First-principles data

According to SevenNet-0 (machine-learned potential), wolframite-type NiMoO4 (space group P2/c) has a volume of 11.2 Å³/atom.
At the GGA-PBEsol level, FeCo₈ (space group I4/mmm) shows a volume of 10.5 Å³/atom.
At the EAM (force field) level, MoCo₄Ni₃ (space group I4/mmm) (at 6 GPa) shows a volume of 11.2 Å³/atom.
According to PET-MAD-S 1.6 (machine-learned potential), Zr₃TiC₂Pb₂ (space group P3m1) has a volume of 17.9 Å³/atom.
According to HSE, LaScAg₂Cd₂As₄ (space group P3m1) has a volume of 22.7 Å³/atom.
According to r²SCAN, Hf₄Ga₂S (space group C2/m) (remark: doubtful) has a volume of 18.6 Å³/atom.
At the GFN1-xTB (tight binding) level, Be4ZnSe5 (space group I-4m2) shows a volume of 18.4 Å³/atom.
At the r²SCAN level, V₅Ta₃ (space group P4/mmm) shows a volume of 15.1 Å³/atom.
According to MACE-MPA-0 (machine-learned potential), Ca₂La₃YO₈ (space group Amm2) has a volume of 16.1 Å³/atom.
At the WC level, NaBiS₂ (space group R3m) shows a volume of 24.0 Å³/atom.
At the r²SCAN level, Mg2Zn2Se3Te (space group C2) shows a volume of 26.0 Å³/atom.
According to r²SCAN, Hg₃PbS₂Se₂ (space group Cmm2) has a volume of 28.8 Å³/atom.
According to MS-B86bl, In3Al3P5Sb (space group P3m1) has a volume of 24.7 Å³/atom.
At the vdW-DF-C09 level, PCl₂ (space group P-1) shows a volume of 24.3 Å³/atom.
At the GGA-PBEsol level, RuIrCo (space group P3m1) shows a volume of 12.7 Å³/atom.
At the EAM (force field) level, Pd6Cu (space group R-3) shows a volume of 14.4 Å³/atom.
According to HSEsol, MnGe (space group P6/mmm) (remark: doubtful) has a volume of 17.6 Å³/atom.
According to GGA-PBEsol, LaAuCu₂ (space group Cmcm) has a volume of 18.8 Å³/atom.
At the MACE-MPA-0+D3(BJ) (machine-learned potential) level, LaAlP₂O₆ (space group R-3m) shows a volume of 11.5 Å³/atom.
According to GGA-PBEsol, CdAl4Sb4Te (space group R3m) has a volume of 30.2 Å³/atom.
At the PET-OMat-S (machine-learned potential) level, Ti₅In₄Ga (space group P4/mmm) (-3% uniaxial strain along [110]) shows a volume of 18.4 Å³/atom.
At the GGA-PBEsol level, YSc₃InN₅ (space group Imm2) shows a volume of 12.1 Å³/atom.
At the GGA-PBEsol level, Ti₂Nb₂AgCu₅ (space group P4mm) shows a volume of 14.3 Å³/atom.
In experiments on GeS (Pnma) at ambient pressure, the volume is 20.48 Å³/atom (diffraction). At the rev-vdW-DF2 level, GeS (space group Imma) (at 6 GPa) shows a volume of 22.3 Å³/atom.